Simulation summary

formula	space group	system	experiment	method	result
magnesium molybdate	F-43m	-	MgMoO4 (C2/m): optical gap 4.97 eV (the energy at which the edge's Urbach tails converge, from 100 to 500 K, by optical absorption, on a single crystal)	hybrid DFT (HSE06)	calculated least direct gap 6.14 eV
manganese(II) fluoride	P-31m	-	MnF2 (rutile, P42/mnm): band gap 9.0 eV	r2SCAN+U	calculated least direct gap 3.73 eV
sodium metasilicate	Cmc2<sub>1</sub>	no spin	Na2SiO3 (Cmc21): density 2.614 g/cm³	hybrid DFT (HSE06)	calculated least direct gap 5.99 eV; density 2.62 g/cm³
Ge1 O1 S2 Sr1	P2<sub>1</sub>2<sub>1</sub>2<sub>1</sub>	-	band gap 3.9 eV (298 K, UV-vis diffuse reflectance)	hybrid DFT (HSE06)	calculated least direct gap 4.20 eV
Sr4ZnRe2O12	R-3m	-	-	hybrid DFT (HSE06)	calculated least direct gap 3.31 eV
strontium iodide	P6<sub>3</sub>/m	-	-	hybrid DFT (HSE06)	calculated least direct gap 5.01 eV
Ag1 Ga1 I6 Rb2	P2<sub>1</sub>/c	-	-	hybrid DFT (HSE06)	calculated least direct gap 1.01 eV
Ba1 N2 Ti1	P4/nmm	-	-	hybrid DFT (HSE06)	calculated least direct gap 1.97 eV
Al3 Fe1 O6	R3	-	-	r2SCAN+U	calculated least direct gap 2.91 eV
As1 Cs2 Ni1 Sb1	Amm2	-	-	hybrid DFT (HSE06)	calculated least direct gap 1.59 eV
zirconium dichloride	Pnma	-	-	DFT-PBE	calculated least direct gap 0.53 eV
Ca2 Cd2 K1 P3	R-3m	-	-	hybrid DFT (HSE06)	calculated least direct gap 1.28 eV